DFT results

delafossite LaCuO2 (R-3m); DFT (r2SCAN); lattice parameter along the a axis 3.845 Å; lattice parameter c 16.95 Å; density ρ 5.383 g/cm³; average distance from each atom to its closest neighbor 1.964 Å; smallest first-neighbour distance of oxygen 1.804 Å; maximum distance from O to its first-shell neighbors 1.804 Å; vs observed: a = 3.833, c = 17.092 Å (delafossite)
hexagonal titanium diboride, at 1.5 GPa; DFT (PBEsol); lattice parameter along the a axis 3.012 Å; lattice parameter c 3.177 Å; density ρ 4.621 g/cm³; average distance from each atom to its closest neighbor 1.945 Å; smallest first-neighbour distance of titanium 2.356 Å; maximum distance from Ti to its first-shell neighbors 2.356 Å; vs observed: TiB2 (hexagonal, P6/mmm) at ambient pressure: a = 3.028 Å; TiB2 (hexagonal, hP3, P6/mmm) at ambient pressure: density = 4.5 g/cm³
α-nickel(II) sulfide (P6_3/mmc), at 15 GPa; DFT (PBEsol); lattice parameter along the a axis 3.319 Å; lattice parameter c 4.939 Å; density ρ 6.396 g/cm³; average distance from each atom to its closest neighbor 2.280 Å; smallest first-neighbour distance of sulfur 2.280 Å; maximum distance from S to its first-shell neighbors 2.280 Å; vs observed: NiS (NiAs type, P63/mmc) at ambient pressure: density = 5.5 g/cm³; NiS (high-temperature form, NiAs type, P63/mmc) at ambient pressure: a = 3.44 Å
2H-SiGe, -0.8% biaxial strain in the (0001) plane; DFT (r2SCAN); lattice parameter along the a axis 3.872 Å; lattice parameter c 6.466 Å; density ρ 3.985 g/cm³; average distance from each atom to its closest neighbor 2.382 Å; smallest first-neighbour distance of germanium 2.382 Å; maximum distance from Ge to its first-shell neighbors 2.409 Å
α-gallium, at 10 GPa; DFT (PBEsol); lattice parameter along the a axis 4.266 Å; lattice parameter c 4.315 Å; density ρ 6.861 g/cm³; average distance from each atom to its closest neighbor 2.382 Å; smallest first-neighbour distance of gallium 2.382 Å; maximum distance from Ga to its first-shell neighbors 2.647 Å; vs observed: Ga (Cmce): a = 4.523, b = 7.661, c = 4.524 Å (diffraction, on the paper's own axes); Ga (face-centred orthorhombic, Cmce) at ambient pressure: density = 5.91 g/cm³ (293 K)
zinc-blende AlP (F-43m); DFT (PBEsol); lattice parameter along the a axis 5.471 Å; density ρ 2.350 g/cm³; average distance from each atom to its closest neighbor 2.369 Å; average bond length from Al to its 4 closest atoms 2.369 Å; vs observed: a = 5.467 Å, density = 2.401 g/cm³ (zincblende)
Sr2GaTaO6 (strontium gallium tantalate) (I4/m); DFT (PBEsol); lattice parameter along the a axis 5.541 Å; lattice parameter c 7.932 Å; density ρ 7.117 g/cm³; average distance from each atom to its closest neighbor 2.103 Å; vs observed: a = 5.577 Å (X-ray powder diffraction)
wurtzite AlN (P63mc), at 20 GPa; DFT (PBEsol); lattice parameter along the a axis 3.035 Å; lattice parameter c 4.820 Å; density ρ 3.540 g/cm³; average distance from each atom to its closest neighbor 1.839 Å; smallest first-neighbour distance of aluminum 1.839 Å; maximum distance from Al to its first-shell neighbors 1.852 Å; vs observed: AlN (P63mc) at ambient pressure: a = 3.111, c = 4.978 Å; AlN (hexagonal, P63mc) at ambient pressure: density = 3.26 g/cm³ (theoretical)
LiF (Fm-3m); DFT (PBEsol); lattice parameter along the a axis 4.003 Å; density ρ 2.687 g/cm³; average distance from each atom to its closest neighbor 2.001 Å; average bond length from Li to its 6 closest atoms 2.001 Å; vs observed: a = 4.01 Å, density = 2.64 g/cm³ (cubic, 298 K)
SiSn (P-6m2), +0.75% biaxial strain in the (0001) plane; DFT (r2SCAN); lattice parameter along the a axis 4.264 Å; lattice parameter c 6.978 Å; density ρ 4.437 g/cm³; average distance from each atom to its closest neighbor 2.494 Å; smallest first-neighbour distance of tin 2.615 Å; maximum distance from Sn to its first-shell neighbors 2.843 Å
zinc-blende mercury sulfide; DFT (PBEsol); lattice parameter along the a axis 5.889 Å; density ρ 7.567 g/cm³; average distance from each atom to its closest neighbor 2.550 Å; average bond length from S to its 4 closest atoms 2.550 Å; vs observed: a = 5.85 Å (cF8), density = 7800 kg/m³ (metacinnabar)
CuAu-ordered AlGaAs2, -0.8% uniaxial strain along [001]; DFT (PBEsol); lattice parameter along the a axis 4.022 Å; lattice parameter c 5.614 Å; density ρ 4.509 g/cm³; average distance from each atom to its closest neighbor 2.452 Å; smallest first-neighbour distance of arsenic 2.451 Å; maximum distance from As to its first-shell neighbors 2.454 Å
rorisite (CaFCl) (P4/nmm); DFT (PBEsol); lattice parameter along the a axis 3.845 Å; lattice parameter c 6.755 Å; density ρ 3.144 g/cm³; average distance from each atom to its closest neighbor 2.531 Å; smallest first-neighbour distance of calcium 2.333 Å; maximum distance from Ca to its first-shell neighbors 2.333 Å; vs observed: a = 3.894, c = 6.818 Å
GaInBAs3 (Imm2); DFT (r2SCAN); lattice parameter along the a axis 3.852 Å; b 3.852 Å; lattice parameter c 17.16 Å; density ρ 5.481 g/cm³; average distance from each atom to its closest neighbor 2.343 Å
Ca3NSb (Pm-3m); DFT (PBEsol); lattice parameter along the a axis 4.811 Å; density ρ 3.818 g/cm³; average distance from each atom to its closest neighbor 2.605 Å; average bond length from Ca to its 2 closest atoms 2.405 Å; vs observed: a = 4.854 Å (cubic antiperovskite)
Mo2WTa (F-43m); DFT (PBEsol); lattice parameter along the a axis 6.336 Å; density ρ 14.54 g/cm³; average distance from each atom to its closest neighbor 2.744 Å
AgAlS2 (silver aluminum sulfide) (P3m1), +0.75% uniaxial strain along [0001]; DFT (PBEsol); lattice parameter along the a axis 3.488 Å; lattice parameter c 6.808 Å; density ρ 4.607 g/cm³; average distance from each atom to its closest neighbor 2.401 Å; smallest first-neighbour distance of silver 2.402 Å; maximum distance from Ag to its first-shell neighbors 2.662 Å; vs observed: unstrained AgAlS2 (chalcopyrite, I-42d): density = 3.94 g/cm³; unstrained AgAlS2 (P3m1): a = 3.5, c = 6.84 Å (diffraction)
9R Li (R-3m); DFT (r2SCAN) (remark: doubtful); lattice parameter along the a axis 3.084 Å; average distance from each atom to its closest neighbor 3.084 Å; smallest first-neighbour distance of lithium 3.084 Å; vs observed: a = 3.101, c = 22.765 Å (20 K, diffraction)
nickeline (nickel arsenide), at 5 GPa; DFT (PBEsol); lattice parameter along the a axis 3.563 Å; lattice parameter c 4.891 Å; density ρ 8.252 g/cm³; average distance from each atom to its closest neighbor 2.393 Å; smallest first-neighbour distance of arsenic 2.393 Å; maximum distance from As to its first-shell neighbors 2.393 Å; vs observed: NiAs (NiAs type, P63/mmc) at ambient pressure: a = 3.619, c = 5.034 Å (298 K); NiAs (nickeline, P63/mmc) at ambient pressure: density = 7.784 g/cm³
Al2Ti (I4/mmm); DFT (r2SCAN); lattice parameter along the a axis 2.888 Å; lattice parameter c 11.50 Å; density ρ 3.525 g/cm³; average distance from each atom to its closest neighbor 2.789 Å; vs observed: Al2Ti (I41/amd): density = 3.512 g/cm³ (X-ray density)